Simulation summary

We ran MACE-MPA-0 (machine-learned potential) on tetragonal Fe₁₄CoNi (I4/mmm) (+1% (001) biaxial strain) and found that its volume is 11.9 Å³/atom.

We ran PBEsol on tetragonal InAl₄As₄Sb (I-4m2) (under an applied pressure of 2 GPa) and found that its median energy of optical transitions is 3.970 eV.

We ran PBEsol on tetragonal ScTiFe₂C (P4/mmm) and found that its C44 is 24.21 GPa, its Poisson's ratio from the Hill-averaged bulk and shear moduli is 0.370, its polycrystalline longitudinal sound velocity is 6.747 km/s, its transverse sound velocity vt of the polycrystalline aggregate is 3.066 km/s and its Debye temperature from elastic constants is 449.2 K.

We ran MACE-MPA-0 (machine-learned potential) on rhombohedral KScSSe (R3m) and found that its C44 is 25.66 GPa, its Poisson's ratio from the Hill-averaged bulk and shear moduli is 0.236, its polycrystalline longitudinal sound velocity is 4.908 km/s, its transverse sound velocity vt of the polycrystalline aggregate is 2.884 km/s and its Debye temperature from elastic constants is 325.9 K.

When trigonal SrGaSiH (P3m1) (-2.4% (10-10) biaxial strain) is calculated with r2SCAN, the volume is 18.0 Å³/atom. When unstrained SrGaSiH (P3m1) is measured, the volume is 19.00 Å³/atom (diffraction).

We ran DSH on cubic C₄H₁₂Br₄FeP (F-43m) (+2% (001) biaxial strain) and found that its magnetic moment is 0.23 μB/atom.

When rhombohedral KLiAuAs (R3m) (in the unit cell of KLiTlAs) is calculated with mBEEF, the calculated Eg is 0.00 eV.

We ran PET-OMat-S (machine-learned potential) on orthorhombic La₃Pt₂Ge₂ (Immm) and found that its E_form is -1.00 eV per atom.

We ran r2SCAN on monoclinic Ta₅Ru (C2/m) (-0.5% (001) biaxial strain) and found that its maximum distance from Ta to its first-shell neighbors is 3.329 Å and its ε⊥ (normal to the (001) plane) is 0.478 %.

We ran SG4 on monoclinic SrCa₃Ru₂Ga₂ (Cm) (applied [010]–[100] shear of +1.12%) and found that its N(E) within ~0.4 eV of EF is 0.682 states/eV per atom.

When trigonal ZrCr₃Al₂C₂ (P3m1) is calculated with PBEsol, the E_form is -0.26 eV per atom.

We ran r2SCAN on Ba2HfBiO6 (P-1) and found that its volume is 15.6 Å³/atom.

When delta′-Ti₂N (I4₁/amd) is calculated with PBEsol, the E_form is -1.47 eV per atom. As measured, Ti2N (P42/mnm) has a formation enthalpy of -397.4 kJ/mol (handbook value quoted as experimental).

When rhombohedral K₂ScTlCl₆ (R3) (R3-ordered, unlike-pair fraction 20%) is calculated with PET-OMat-S (machine-learned potential), the E_form is -2.04 eV per atom.

When cubic Li₂PdAl (F-43m) is calculated with LDA, the C44 is 57.95 GPa, the Poisson's ratio from the Hill-averaged bulk and shear moduli is 0.308, the polycrystalline longitudinal sound velocity is 5.215 km/s, the transverse sound velocity vt of the polycrystalline aggregate is 2.746 km/s and the Debye temperature from elastic constants is 385.2 K.

When CoPdNi3 (Imm2) is calculated with r2SCAN-L, the calculated Eg is 0.00 eV.

We ran EAM (force field) on tetragonal NiPd₂Fe (P4/mmm) and found that its Voigt–Reuss–Hill shear modulus is 50.50 GPa, its E_VRH is 137.7 GPa, its C11 is 210.7 GPa, its C12 is 141.7 GPa, its C13 is 153.8 GPa and its C33 is 193.4 GPa.

When monoclinic Au₂CdSiS₃Se (Cm) is calculated with HSE06, the strong-absorption onset (α = 10 μm⁻¹) is 3.213 eV, the optical reflectance for 589 nm light is 21.58 %, the index of refraction n for 589 nm light is 2.735, the k at 589 nm is 0.024, the index of refraction n for 193 nm light is 2.143 and the k at 193 nm is 1.535.

We ran LDA on tetragonal NbIrGa₅ (P4/mmm) (under an applied pressure of 15 GPa) and found that its volume is 14.6 Å³/atom.

When orthorhombic Mn₂CoPd₃ (Cmmm) (in the unit cell of Mn₂CoNi₃) is calculated with PBEsol, the magnetic moment is 1.07 μB/atom.

We ran SG4 on cubic SrPtSn (P2₁3) and found that its volume is 27.9 Å³/atom. Experiment gives SrPtSn (Pnma) a volume of 23.97 Å³/atom (diffraction).

We ran PBEsol on monoclinic K₄Co₇O₁₆ (P2₁) and found that its E_form is -1.10 eV per atom.

We ran BEEF-vdW on orthorhombic CTe₂ (Pbcn) and found that its average electron effective mass is 1.10 m_e.

When rhombohedral CoGaB₂O₆ (R-3) (ferromagnetic (10-10) planes stacked antiferromagnetically) is calculated with SOGGA11, the magnetic moment is 0.00 μB/atom.